{"formula": "gadolinium oxychloride", "sg": "P4/nmm", "xc": "DFT (r2SCAN)", "mean atomic volume [Å³ per atom]": 17.4}
{"formula": "sodium bismuth tantalum oxide (Na2BiTaO6)", "sg": "R3", "xc": "r2SCAN+rVV10", "mean atomic volume [Å³ per atom]": 12.3}
{"formula": "Ba-Sr-Pt compound BaSr2Pt3", "sg": "Cmcm", "xc": "r2SCAN+rVV10", "mean atomic volume [Å³ per atom]": 28.0}
{"formula": "AcPd2Cd2", "sg": "I4/mmm", "xc": "DFT (r2SCAN)", "mean atomic volume [Å³ per atom]": 22.9}
{"formula": "lutetium aluminum sulfide (LuAlS3)", "sg": "Pnma", "xc": "DFT (r2SCAN)", "mean atomic volume [Å³ per atom]": 24.8}
{"formula": "zinc tungsten chloride (Zn3WCl12)", "sg": "P-31m", "xc": "rev-vdW-DF2", "mean atomic volume [Å³ per atom]": 23.2}
{"formula": "K-La-Pt compound KLaPt4", "sg": "P6_3mc", "xc": "r2SCAN+rVV10", "mean atomic volume [Å³ per atom]": 19.5}
{"formula": "UPt2", "sg": "Cmcm", "xc": "DFT (r2SCAN)", "mean atomic volume [Å³ per atom]": 19.7, "experiment": "volume = 18.61 Å³/atom (diffraction)"}
{"formula": "Ta2AlC MAX phase", "sg": "P6_3/mmc", "xc": "DFT (r2SCAN)", "mean atomic volume [Å³ per atom]": 14.3}
{"formula": "kieserite-type MgSeO4·H2O", "sg": "C2/c", "xc": "DFT (r2SCAN)", "mean atomic volume [Å³ per atom]": 10.7}
{"formula": "LaYPd2", "sg": "Amm2", "xc": "DFT-PBEsol", "mean atomic volume [Å³ per atom]": 23.0}
{"formula": "Cs2SiS3", "sg": "C2/m", "xc": "r2SCAN+rVV10", "mean atomic volume [Å³ per atom]": 32.5}